Calculated properties

We ran BEEF-vdW on BiVCl$_{6}$ (R-3) (+2% uniaxial deformation along [0001]) and found that its volume is 26.7 Å³ per atom.
When YScTi$_{2}$V$_{2}$Ir$_{4}$ (C222) (under biaxial strain of -3% in the (001) plane) is calculated with HISS, the volume is 17.4 Å³ per atom.
When Bi2InS4I (C2/m) (-3% biaxial strain in the (001) plane) is calculated with r2SCAN, the volume is 26.8 Å³ per atom.
When Rb$_{3}$NiH$_{6}$ (Fm-3m) is calculated with HSE06, the volume is 16.6 Å³ per atom.
When InAl$_{4}$P$_{2}$As$_{3}$ (Imm2) is calculated with r2SCAN, the volume is 22.8 Å³ per atom.
When C$_{9}$H$_{9}$ClO$_{3}$ (P2$_{1}$) (0.5 GPa) is calculated with r²SCAN+D3(BJ), the volume is 9.5 Å³ per atom. As measured, C9H9ClO3 (P21) at ambient pressure has a volume of 10.29 Å³/atom (122 K, diffraction).
When ZrVS$_{2}$Se$_{2}$ (P-3m1) (under biaxial strain of -1% in the (0001) plane) is calculated with rev-vdW-DF2, the volume is 20.8 Å³ per atom.
We ran MACE-MPA-0 (machine-learned potential) on TiMo4Cu (F-43m) and found that its volume is 16.0 Å³ per atom.
We ran r²SCAN+rVV10 on CrTeBr (R3m) and found that its volume is 26.8 Å³ per atom.
When Fe$_{8}$Co$_{4}$SiGe$_{3}$ (P-43m) is calculated with SevenNet-l3i5 (machine-learned potential), the volume is 11.5 Å³ per atom.
We ran r²SCAN-L on Nb$_{3}$Al$_{2}$ (P4/mbm) and found that its volume is 17.1 Å³ per atom.
We ran r2SCAN on Cr$_{4}$Al$_{3}$ (I4/mmm) (under biaxial strain of -1.6% in the (001) plane) (remark: doubtful) and found that its volume is 13.2 Å³ per atom.
When In4PAsSb2 (Aem2) is calculated with PBEsol, the volume is 30.5 Å³ per atom.
When PdIn (Pnma) is calculated with PBEsol, the volume is 17.8 Å³ per atom.
When Ca$_{2}$ZnSb$_{2}$ (C2/m) (under biaxial strain of +1% in the (010) plane) is calculated with MACE-MPA-0 (machine-learned potential), the volume is 28.1 Å³ per atom.
We ran MACE-MPA-0 (machine-learned potential) on Sc$_{4}$HfCd$_{5}$ (P4/mmm) and found that its volume is 22.1 Å³ per atom.
When Zr3TiSe8 (P-43m) is calculated with r²SCAN-L, the volume is 23.5 Å³ per atom.
We ran PBEsol on Ag$_{2}$AuSb$_{4}$ (C2/m) (under biaxial strain of -0.5% in the (001) plane) and found that its volume is 24.1 Å³ per atom.
We ran PBEsol on SrAl2S4 (I422) and found that its volume is 22.8 Å³ per atom.
When Nb$_{4}$MnRu (Pmmn) is calculated with PET-OMat-S (machine-learned potential), the volume is 16.3 Å³ per atom.
When TiNiGe (P-6m2) is calculated with OFR2, the volume is 13.5 Å³ per atom.
When MnV$_{5}$B$_{8}$ (C2) (under biaxial strain of -1.5% in the (100) plane) is calculated with PET-OMat-S (machine-learned potential), the volume is 8.2 Å³ per atom.
When ZrNH (P4222) is calculated with r2SCAN, the volume is 11.2 Å³ per atom.
We ran HSE06 on Mn$_{3}$Co$_{2}$PtNi$_{2}$ (Fmmm) (remark: doubtful: the cell isn't fully relaxed) and found that its volume is 13.5 Å³ per atom.